Simulation summary

| formula | method | formation energy per atom [eV/atom] | experiment |
|---|---|---|---|
| tetragonal Pt₂Si | r²SCAN | -0.77 | formation enthalpy = -190 kJ/mol (298.15 K, calorimetry) |